Calculated properties

* monoclinic TiSi2O6 (C2/c): DFT (r2SCAN) hole polaron level depth (ε_pol − E_VBM) 2.20 eV, E_ST(h⁺) 0.725 eV
* orthorhombic Sc6Ni5Ru (Cmmm), (100) face: DFT (r2SCAN) adsorption energy of intact H2S (r²SCAN) -0.78 eV
* Zr6N5 (C2/m), dilute Pb solute: DFT (r2SCAN) Pb solution enthalpy 5.74 eV, lead solution energy E_sol at saturation 6.41 eV, change in crystal volume on incorporating a single lead impurity 8.3 Å3
* zincospiroffite (Zn2Te3O8): r2SCAN+rVV10 formation energy per atom -1.3 eV atom⁻¹ [measured: formation enthalpy = -1722 kJ/mol (powder, 298.15 K, acid-solution calorimetry in 5 N HCl)]